DFT results

DFT (r2SCAN) run on Zr2S3Se (Fmm2), at 12 GPa finished: density of electronic states g(E) within roughly 0.2 eV on either side of the Fermi level = 0.394 states/eV per atom
DFT (LDA) run on RhTi₄Al₅ (P4/mmm, tetragonal) (remark: doubtful: it includes the strain energy of another functional's geometry) finished: formation enthalpy = -0.54 eV/atom
hybrid DFT (HSE06) run on TiNi₆Ge (P4/mmm, tetragonal) (remark: without LO-TO splitting) finished: highest optical phonon frequency at Γ = 288 cm^-1
r2SCAN+rVV10 run on Sr2Li2STeF2 (P4mm) (remark: doubtful: two programs disagree under rev-vdW-DF2) finished: c = 9.137 Å
rVV10 run on C₂H₇N₃O₂ (P1̄, triclinic), at 4 GPa (remark: doubtful) finished: direction-averaged hole mass mh (harmonic mean) = 2.755 m0
DFT (PBEsol) run on BaIrGa₂ (R3̄m, rhombohedral) finished: density of electronic states g(E) within roughly 0.2 eV on either side of the Fermi level = 0.706 states/eV per atom, mean Fermi speed = 5.205 10⁵ m/s, relative energy E_rel (reference: Cmcm structure) = 20.26 meV/atom
DFT (r2SCAN) run on ZrPt5Co2 (I4/mmm), spins alternating (001) planes finished: magnetization M = 0.00 Bohr magnetons per atom
PET-OMat-S (machine-learned potential) run on OsPd₈ (I4/mmm, tetragonal) finished: formation enthalpy = 0.08 eV/atom
DFT (LDA) run on NbCrSe₅ (P2₁/m, monoclinic) (remark: doubtful: it includes the strain energy of another functional's geometry) finished: formation enthalpy = -0.57 eV/atom
DFT (PBEsol) run on YGaGe (P6₃/mmc, hexagonal) finished: atomic volume = 19.9 Å³ per atom
r2SCAN+rVV10+SOC run on AgC5N6H3 (P21/c) finished: atomic volume = 10.2 Å³ per atom; vs observed: volume 10.72 Å³/atom (273 K, diffraction)
rev-vdW-DF2 run on AlAsSe (P2₁/m, monoclinic) finished: formation enthalpy = -0.52 eV/atom
HSE06@PBE run on zinc-blende AlAs (F-43m), -1% biaxial strain in the (001) plane finished: computed lowest direct band-gap energy E_dir = 2.823 eV; vs observed: unstrained AlAs (zinc blende, F-43m): smallest direct gap 2.9 eV (photoresponse of surface barrier contact)
DFT (r2SCAN) run on TaSiC₂ (P4̄m2, tetragonal) (remark: without LO-TO splitting) finished: highest optical phonon frequency at Γ = 728 cm^-1
BLYP run on Ag₂MnSeO₆ (R3, rhombohedral), spins up-up-down finished: magnetization M = 0.10 Bohr magnetons per atom
DFT (PBEsol) run on PbB₂Te₄ (I422, tetragonal) finished: formation enthalpy = 0.14 eV/atom